Simulation summary

Q: What does DFT-PBEsol give for Cd2PbS2Se in P1 (remark: doubtful)?
A: The static dielectric constant κ is 50.2.

Task: estimate the r²SCAN+D3(BJ)-ATM result for cubic spinel zinc gallate (uniaxially strained by -0.5% along [111]).
Answer: static dielectric constant κ 10.3
Experimentally, unstrained ZnGa2O4 (Fd-3m) has a static permittivity of 11.3 (single crystal, capacitance).

Task: estimate the DFT-PBEsol result for brownmillerite Sr2In2O5 (biaxial ε_∥ = -2.4%, (100) plane) (remark: doubtful).
Answer: static dielectric constant κ 13.8

Q: What does DFT-r2SCAN give for NaLiZnSiSe4 in Pc, #7?
A: The static dielectric constant κ is 7.7.

Q: What does DFT-PBEsol give for KO2Cl in C2/c, #15?
A: The static dielectric constant κ is 4.4.

Q: What does DFT-PBEsol give for BaAl2O4 in P6322 (+1.8% shear strain between [1-100] and [0001])?
A: The static dielectric constant κ is 14.2.

Q: What does SG4 give for FrCdCl3 in Pm-3m, #221 (strained +0.75% in shear between [110] and [001])?
A: The static dielectric constant κ is 11.7.

Q: What does DFT-PBEsol give for Cu2ScAlCl8 in C2 (remark: doubtful: it relaxed to a cell whose proportions differ from the given one's by over 8%)?
A: The static dielectric constant κ is 5.0.

Q: What does DFT-r2SCAN give for BeCdZn2O4 in R3m, #160 (remark: doubtful)?
A: The static dielectric constant κ is 44.0.

Q: What does DFT-PBEsol give for CsCaBrCl2 in P4/mbm, #127?
A: The static dielectric constant κ is 8.9.

Task: estimate the DFT-PBEsol result for Cd2SiGeN4 in I-4.
Answer: static dielectric constant κ 11.7

Q: What does DFT-r2SCAN give for sodium aluminate (NaAlO2) in I-42d, #122?
A: The static dielectric constant κ is 6.5.